compound, space group, system, functional, remark, result, expt.
FeSb, P63/mmc, -, DFT-PBE, not the ground state, density of states within about 0.2 eV of the Fermi level 1.169 states/eV per atom; mean Fermi velocity 2.571 10⁵ m/s; spin polarisation near the Fermi level -51.32 %; largest spin moment on one atom 2.102 μB, -
Cu3CsO2, #164, -, DFT-r2SCAN, -, calculated smallest direct gap 1.621 eV, -
Rb2PtC2, P-3m1, -, DFT-r2SCAN, -, density 4.930 g/cm³; mean distance to the nearest neighbour 2.164 Å; lattice constant a 5.400 Å; lattice constant c 5.203 Å; mean distance from the Rb site to its 3 nearest neighbours 3.158 Å, "a = 5.369, c = 5.224 Å (diffraction)"
InGa2P3, #156, -0.75% biaxial strain in the (0001) plane, HSE06@PBE, -, calculated smallest direct gap 1.810 eV, -